DFT results

* Fe8S7Cl [No. 99]: a Pourbaix diagram (r²SCAN, with tabulated energies of ions and oxides) peak proportion of atoms other than oxygen and hydrogen passing into solution or the gas phase in the −0.2 to 0.2 V window at pH 0 100 %, PBR based on oxygen-containing solid products at the largest decomposition driving force (pH 0, −0.2 to 0.2 V) 0.00, largest thermodynamic driving force for aqueous decomposition at pH 0 over the −0.2 to 0.2 V potential window 0.54 eV atom⁻¹
* Fe32AsS31 [No. 99]: a Pourbaix diagram (r²SCAN, with tabulated energies of ions and oxides) peak proportion of atoms other than oxygen and hydrogen passing into solution or the gas phase in the −0.2 to 0.2 V window at pH 0 100 %, PBR based on oxygen-containing solid products at the largest decomposition driving force (pH 0, −0.2 to 0.2 V) 0.00, largest thermodynamic driving force for aqueous decomposition at pH 0 over the −0.2 to 0.2 V potential window 0.43 eV atom⁻¹